Simulation summary

Calculations on monoclinic C1 Li4 O6 V1 (C2) with r2SCAN+rVV10 yield a largest atomic spin magnetic moment of 0.709 μ_B.

With HSE06@PBE, we obtain for a two-dimensional crystal of As3 Bi2 Br3 In2 (remark: doubtful) an ionisation energy of 5.8 eV.

With HSE06@PBE, we obtain for tetragonal Ba1 Se3 (P4̄2₁m) (under biaxial strain of +2.25% in the (001) plane) a calculated min. direct gap of 1.880 eV. Measurements on unstrained Ba1 Se3 (P-421m) find a smallest direct gap of 1.7 eV (powder, optical absorption edge).

With GGA-PBEsol, we obtain for monoclinic Ge4 Hf1 O16 Si2 Zr1 (C2/m) (-2.25% (001) biaxial strain, out-of-plane dimension fixed) an average nearest-neighbor distance of 1.846 Å, a min. Ge–1NN distance of 1.863 Å and a maximum first-shell Ge–neighbour separation r_max of 1.890 Å.

Calculations on hexagonal C1 O2 (P6₂22) (3 GPa) with r²SCAN yield an electron band mass of 1.20 mₑ.

Calculations on TaVS5 (I4mm) with GGA-PBE yield a formation energy from the elements of -0.5 eV/atom.

With PET-MAD-S 1.6 (machine-learned potential), we obtain for hexagonal Br3 Cl3 La1 Y1 (P6̄) (under biaxial strain of +1.5% in the (0001) plane) an average volume per atom of 28 Å3/atom.

Calculations on tetragonal Co1 Cu2 Mn1 O4 (I4̄m2) (under biaxial strain of -0.5% in the (001) plane) with GGA-PBEsol yield an average volume per atom of 9 Å3/atom.